[r²SCAN+rVV10] orthorhombic YScS₃ (space group Pnma): elastic shear modulus = 40 GPa, elastic modulus (E) = 104 GPa
[band alignment (HSE06, as a correction to r²SCAN)] CaLa2ZrO6 (space group P21/c), (010) surface, against: GaAs (remark: about 0.3 eV less on a face of like energy): HSE06 valence band offset (hole barrier) from GaAs = 1.36 eV, HSE06 limiting barrier height from GaAs at the most stable surface = 1.36 eV
[r2SCAN] rhombohedral Ni₂Cu₂Zn₃Sn (space group R3̄m), (011̄8)-oriented surface (remark: on (01−18), next to Ni): kinetic barrier to dissociation of surface-bound H₂ with the r2SCAN meta-GGA = 0.09 eV
[r2SCAN] orthorhombic PbHf₂O₆ (space group Pbcn): bulk modulus = 164 GPa
[G0W0@r²SCAN] wurtzite-derived Mg2SbN3 (space group Cmc21), start: r²SCAN: minimum over k of E_c(k) − E_v(k) in r2SCAN-based G0W0 = 3.16 eV, E_g,dir − E_g (G0W0 on r2SCAN) = 0.00 eV
[r2SCAN] triclinic Sc₈Ti₇N₁₄ (space group P1̄): elastic shear modulus = 168 GPa, elastic modulus (E) = 405 GPa
[r²SCANh] cubic Y₄C₃ (space group I4̄3d): magnetic moment = 0.00 μ_B/atom
[r2SCAN] rhombohedral Sr₄Zr₃N₅ (space group R3̄m): magnetic moment = 0.00 μ_B/atom
[PBEsol] hexagonal TiPtGa (space group P6₃/mmc): bulk modulus = 181 GPa
[r2SCAN] Ag8Ru8O27 (space group Pm): magnetic moment = 0.03 μ_B/atom
[r2SCAN] tetragonal LiMgCuAl (space group I4̄m2): bulk modulus = 71 GPa
[r²SCAN+D4] monoclinic Hf₂Te₇ (space group P2₁/m): elastic shear modulus = 15 GPa, elastic modulus (E) = 36 GPa
[r²SCAN+rVV10] monoclinic (CO₂)(TeF₆)₂ (space group C2/m), (021)-oriented surface: E_vac − E_VBM = 9.31 eV
[HSE06] monoclinic Na₂Ca₃(O₂)₄ (space group C2/c): magnetic moment = 0.00 μ_B/atom
[r²SCAN+rVV10] orthorhombic Sc₂TeSe₂ (space group Immm): bulk modulus = 49 GPa
[r2SCAN] monoclinic Tc₆CoIr₃ (space group P2₁/m), neutral vacancy on the Co sublattice: total magnetic moment difference (cell with one vacancy minus perfect cell) = 0.58 Bohr magnetons
[r²SCAN+rVV10] monoclinic ZnBePN₃ (space group Cc): elastic shear modulus = 143 GPa, elastic modulus (E) = 352 GPa
[HSE06] B1 gallium(III) nitride: V/N = 9.3 Å³ per atom; vs experiment: GaN (P63mc): volume 11.52 Å³/atom (diffraction)
[DD-RSH-CAM, as a correction to r²SCAN] chalcopyrite CaGeN₂, (110)-oriented surface: DD-RSH-CAM ionization potential of the most stable surface = 5.35 eV, E_vac − E_CBM (DD-RSH-CAM) = 0.77 eV
[r2SCAN] orthorhombic CoZnB (space group Cmcm): enthalpy of formation = -0.11 eV per atom
[HSE06] monoclinic Pb₃ZrO₈ (space group P2): calculated VBM–CBM gap = 2.02 eV
[r2SCAN] monoclinic NaDyMgSe₃ (space group P2₁/c): enthalpy of formation = -1.78 eV per atom
[r²SCAN+rVV10] triclinic Rb₄Tl₂PbHg₈CdS₁₆ (space group P1): V/N = 29.1 Å³ per atom
[the study of a defect (r²SCAN+rVV10, along one configuration coordinate)] In7Te10 (space group R32), Sb on Te's site: defect electron-phonon coupling strength (Huang-Rhys S) = 16.6, room-temperature linewidth of the acceptor emission band = 0.26 eV
[RPBE] rhombohedral Y₃Si₂ (space group R3̄), compare: mixture: volume calculated with the RPBE functional = 25.58 Å³ per atom, RPBE enthalpy of formation ΔH_f at 0 K = -0.684 eV per atom
[GW (G0W0@r²SCAN)] tetragonal Pb₃O₄ (lead tetroxide) (space group P4₂/mbc), start: r²SCAN: calculated VBM–CBM gap = 2.60 eV; vs experiment: band gap 2.25 eV (red lead)
[r²SCAN+rVV10] hexagonal CsTi₂₈B₃₂O₈N₈ (space group P6̄m2): enthalpy of formation = -1.65 eV per atom
[r²SCAN+rVV10] orthorhombic LiSr₄AgAs₂Te₂ (space group Pmmn), (021)-oriented surface: γ_surf = 0.76 J/m2
[r²SCAN+D4] orthorhombic germanium monosulfide: elastic shear modulus = 25 GPa, elastic modulus (E) = 58 GPa
[r2SCAN] LaB2C (space group Pbam): enthalpy of formation = -0.47 eV per atom
[r2SCAN] orthorhombic TaRuSi (space group Pnma), (111)-oriented surface: γ_surf = 2.60 J/m2
[r²SCAN+U] monoclinic CoVO₄ (space group Cc): volumetric mass density = 5.16 g cm⁻³, signed distance to the hull of all other phases (positive above) = 68 meV atom⁻¹